rhombohedral PtRh3Ca2 (#166) by GGA-PBEsol → volume per atom 17.5 A^3/atom
monoclinic Mg3Pb3S2Se4 (#8) by GGA-PBEsol → volume per atom 29.5 A^3/atom
orthorhombic Ni2PtCo3W2 (#25), +1.5% uniaxial strain along [001] by PET-OMat-S (machine-learned potential) → volume per atom 12.5 A^3/atom
orthorhombic Ag4CaSrGe2S8 (#16) by GGA-PBEsol → volume per atom 21.4 A^3/atom
tetragonal CO2 (#136) by rVV10 (remark: doubtful: two programs disagree under rVV10) → volume per atom 14.0 A^3/atom; vs experiment: CO2 (Pa-3): volume = 14.82 Å³/atom (150 K, diffraction)
tetragonal Zn2PdY3 (#123), +1.2% uniaxial strain along [001] by GGA-PBEsol → volume per atom 21.4 A^3/atom
tetragonal Co4FeMn3 (#123) by MEAM (force field) → volume per atom 11.4 A^3/atom
rhombohedral Au3Pt4 (#146) by EAM (force field) → volume per atom 15.8 A^3/atom
cubic CuLaO3 (#221), at 8 GPa by vdW-DF3-opt2 → volume per atom 10.9 A^3/atom; vs experiment: CuLaO3 (P4/mmm) at ambient pressure: volume = 11.59 Å³/atom (diffraction)
BaScB2O6 (R-3), +1% uniaxial strain along [1-100] by r²SCAN → volume per atom 13.2 A^3/atom
Mg3YTe4 (Cmmm), +3% biaxial strain in the (001) plane by r²SCAN → volume per atom 28.7 A^3/atom
V3Ni (Pm-3n), -3% uniaxial strain along [111] by PET-OMAD-S (machine-learned potential) → volume per atom 12.1 A^3/atom
orthorhombic MnB4 (#71), spins 120° spiral by GGA-PBEsol → volume per atom 7.2 A^3/atom; vs experiment: MnB4 (C2/m): volume = 7.33 Å³/atom (diffraction)
Ce2CuAgO2S2 (P21/m) by SevenNet-l3i5 (machine-learned potential) → volume per atom 17.2 A^3/atom
trigonal TaSrAsO6 (#149) by MACE-MPA-0 (machine-learned potential) → volume per atom 14.1 A^3/atom
tetragonal Pt4Rh5 (#139), -0.75% uniaxial strain along [110] by r²SCAN → volume per atom 14.4 A^3/atom
orthorhombic Cu2GeSe3 (Imm2) by PET-OMat-S (machine-learned potential) → volume per atom 22.3 A^3/atom; vs experiment: Cu2GeSe3 (Cc): volume = 21.48 Å³/atom (293 K, diffraction)
orthorhombic Mo2W3Nb3 (#35) by HSE06 → volume per atom 16.3 A^3/atom
monoclinic Co2Mn13 (#12) by PET-OMat-S (machine-learned potential) → volume per atom 11.1 A^3/atom
triclinic C4H6Cl10Si4 (#2), at 4 GPa by PET-OMAD-S+D3(BJ) (machine-learned potential) → volume per atom 14.6 A^3/atom; vs experiment: C4H6Cl10Si4 (P-1) at ambient pressure: volume = 18.94 Å³/atom (293 K, diffraction)
B5NAs2Sb2 (R3m) by r²SCAN → volume per atom 14.1 A^3/atom
CuCoSe2 (P-4m2) by rVV10 (remark: not the ground state) → volume per atom 19.7 A^3/atom
orthorhombic In4PAsSb2 (#38), at 1 GPa by GGA-PBEsol → volume per atom 30.0 A^3/atom
tetragonal YLaLi2S4 (#119) by GGA-PBEsol → volume per atom 21.5 A^3/atom
orthorhombic C4H11NO2S (#31) by HSE06+D3 (remark: doubtful: two programs disagree under rVV10) → volume per atom 8.5 A^3/atom; vs experiment: volume = 8.89 Å³/atom (100 K, diffraction)
monoclinic CuSnBaSe3 (#11), -2% biaxial strain in the (010) plane by MACE-MPA-0 (machine-learned potential) → volume per atom 27.6 A^3/atom
tetragonal CuZnAg8La10 (#139) by SevenNet-0 (machine-learned potential) → volume per atom 27.7 A^3/atom
tetragonal TiPb2O4 (#139), at 9 GPa by SevenNet-l3i5 (machine-learned potential) → volume per atom 13.7 A^3/atom
RuCuAl3 (I4mm) by r2SCAN-L → volume per atom 13.6 A^3/atom
trigonal Mn2BiF9 (#164) by PET-OMat-S (machine-learned potential) → volume per atom 17.5 A^3/atom
rhombohedral AgNCO (#160) by GGA-PBEsol → volume per atom 14.8 A^3/atom
tetragonal Au3Pd4Cr (#139) by GGA-PBEsol → volume per atom 15.3 A^3/atom